Formula, Symmetry, Case, Theory, Calculated E_gap [eV], expt.
CsRbMg₃SiAs₄, P2, -, HSE06, 1.7, -
Cd₄S₃O, P4̄3m, -, HSE06, 1.4, -
LaAuCuGa, R3m, -, HSE06, 0.0, -
Ge₂Nb₄GaSiSb₄, I4̄2m, -, revTPSS, 0.0, -
rocksaline MgMoN₂, -, +2% uniaxial deformation along [0001], HSE06, 1.4, -
WZ InP, -, +1% uniaxial deformation along [11̄00], HSE06, 1.4, "InP (P63mc): band gap = 1.42 eV (nanostructure, 300 K, photoluminescence)"
CsK3H4, I4/mmm, +0.8% biaxial strain in the (001) plane, HISS, 4.0, -
ZnCd₃SeTe₃, R3m, -, HSE06, 1.0, -
CsKBrI, R3m, +2% uniaxial deformation along [0001], DD-r²SCANH, 6.5, -
NaCdPSe₄, I4̄, using the NaCdPS₄ cell parameters, DSH, 3.4, -
Ca3Sb2S4Te2, R-3m, -, r²SCAN+D3(BJ), 1.3, -
Co₆Zn₃Si₂Ge, Cmmm, (001) plane strained biaxially by +2%, HSE06, 0.0, -
LaLuO3, Pnma, -1% uniaxial strain along [100], PBEsol+D3(BJ), 4.1, "LaLuO3 (Pnma): optical gap = 5.6 eV (at an unstated temperature, on a single crystal)"
Ni5As, Cmmm, -, r2SCAN, 0.0, -
InGaAl2N4, P-42m, "+2.4% biaxial strain in the (110) plane, other dimensions held", HSE06, 2.7, -
InGaZnO₄, R3m, (0001) plane strained biaxially by -1%, HSE06, 3.0, unstrained InGaZnO4 (phase not stated): band gap = 3.4 eV
HgMg₄STe₄, R3m, -, HSEsol, 1.4, -
TaSi₄C₄Sn, P3m1, -, HSE06, 0.0, -
cubic GeTe, Fm-3m, -, r2SCAN, 0.2, "GeTe (amorphous): optical gap = 0.52 eV (298 K, photon energy where absorption coefficient is 100 cm-1)"
LaLuS₃, Pnma, -, PBEsol, 2.1, -
MgSbSe₂I, C2/m, -, HSE06, 1.9, -
CaLa₂Zn, P4/mmm, "under biaxial strain of +1.6% in the (100) plane, other dimensions fixed", PBEsol, 0.0, -
β-Al₂TiO₅, -, -, vdW-DF3-opt2, 3.0, -
LiVSe₃, Cm, -, HSE06, 1.4, -